Formula	Space group	System	Method	Calculated smallest direct gap [eV]	measured
ZrSiN2O	Cc, monoclinic	(010) face, 8.6 Å thick layer	HSE06	3.704	-
BAs	P6_3/mmc, hexagonal	atomically thin sheet, 1L	HSEsol	1.180	bulk BAs (F-43m): smallest direct gap 4.12 eV (298 K, ellipsometry)
GaCaGeH	P3m1, trigonal	(11-20) face, 10.4 Å thick layer	PBE0@PBE	1.773	-
AlGa2As2Sb	Cm, monoclinic	(010) face, 8.4 Å thick layer	HSE06@PBE	1.705	-
BeZn2S3	P3m1	(11-20) surface, 5.5 Å film	LDA	2.539	-
ordered Sc0.5In0.5N	P4/mmm, tetragonal	-	HSEsol	2.065	-
B2NP	P3m1, trigonal	(11-20) face, 8.7 Å thick layer	HSE06@PBE	1.769	-
AlGa2P3	I-4m2, tetragonal	(100) face, 5.8 Å thick layer	HSE06@PBE	1.377	-
tetragonal HfO2	-	-	r²SCAN	5.276	HfO2 (phase not stated): smallest direct gap 5.9 eV
SnO	Pmn2_1, orthorhombic	atomically thin sheet, 1L	HSE06+D3(BJ)-ATM	3.671	bulk SnO (P4/nmm): smallest direct gap 2.27 eV
α-quartz BeF2	P3_121, trigonal	(0001) face, 8.7 Å thick layer	r²SCAN	8.029	-
dibasic lead sulfate (Pb3SO6)	P2_1/m, monoclinic	atomically thin sheet, 1L	HSE06@PBE	3.846	-
MgZn2Se3	Imm2	(010) surface, 6.1 Å film	GGA-PBE	2.323	-
MoWS2Se2	Pm, monoclinic	atomically thin sheet, 1L	HSE06@PBE	2.205	MoWS2Se2 (alloy, P63/mmc): optical gap 1.74 eV (nanostructure, UV-Vis absorbance)
ordered Si0.5Ge0.25Sn0.25	R3m, rhombohedral	(11-20) face, 4.1 Å film with H-terminated surfaces	GGA-PBEsol	1.996	-
Al2SiO5	Cmcm, orthorhombic	(001) face, 9.1 Å thick layer	HSE06@PBE	7.258	bulk Al2SiO5 (Pnma): band gap 9.1 eV (single crystal, XPS valence edge plus core-level electron energy loss onset)